Computed values

Crystal & Space group & System & Method & Remark & Phonon contribution to the basal-plane electrical resistivity at 300 K [micro-ohm cm] & Phonon contribution to the c-axis resistivity at 300 K [micro-ohm cm] & Electron-phonon coupling parameter & Electronic mean free path ℓ at 300 K [nm] & expt. \\
\hline
hexagonal Nb$_{3}$VN$_{4}$ & P$\bar{6}$m2 & - & DFT (PBEsol) & doubtful & 27.91 & 47.42 & 0.109 & 17.19 & - \\
AlB2-type yttrium diboride & P6/mmm & pressurized to 12 GPa & DFT (PBEsol) & - & 10.67 & 13.82 & 0.375 & 10.99 & YB2 (P6/mmm) at ambient pressure: resistivity = 39 μΩ cm (single crystal, in the basal plane, 293 K), resistivity = 39 μΩ cm (298 K) \\
delta′-niobium nitride & P6$_{3}$/mmc & (0001) plane strained biaxially by +2.4% & DFT (PBEsol) & - & 17.18 & 14.14 & 0.235 & 12.25 & unstrained NbN (phase not stated): resistivity = 58 μΩ cm, resistivity = 60 μΩ cm (293 K), electron–phonon coupling constant = 0.95 (femtosecond pump-probe reflectivity) \\
hexagonal hafnium diboride & - & - & DFT (r2SCAN) & - & 4.712 & 5.703 & 0.135 & 45.89 & resistivity = 10 μΩ cm, resistivity = 8.8 μΩ cm (hexagonal, 298 K) \\
hexagonal AgLi & P$\bar{6}$m2 & - & DFT (PBEsol) & - & 5.471 & 7.694 & 0.297 & 16.03 & - \\
hexagonal tantalum phosphide & P$\bar{6}$m2 & - & DFT (r2SCAN) & doubtful & 28.87 & 12.72 & 0.078 & 26.25 & TaP (I41md): resistivity = 77.98 μΩ cm (single crystal, in the basal plane, 300 K, dc transport in a PPMS) \\
NiAs-type CuSn & - & +2.4% biaxial strain in (0001), no Poisson relaxation & DFT (PBEsol) & - & 6.004 & 8.274 & 0.382 & 14.21 & - \\
tetragonal MoTiN & I4$_{1}$md & - & DFT (PBEsol) & doubtful & 83.20 & 178.8 & 1.019 & 1.481 & - \\
NiCuSn2 & P-3m1 & on the lattice of AuCuSn2 & DFT (PBEsol) & - & 10.71 & 22.05 & 0.435 & 8.332 & - \\
Hf2TiN3 & P-3m1 & - & DFT (PBEsol) & - & 17.77 & 17.07 & 0.721 & 4.712 & - \\
AlB2-type tantalum diboride & P6/mmm & - & DFT (r2SCAN) & - & 11.68 & 11.70 & 1.114 & 5.585 & resistivity = 14 μΩ cm (295 K, handbook value) \\
WTiC2 & P-6m2 & - & DFT (PBEsol) & - & 55.57 & 107.0 & 0.978 & 1.787 & - \\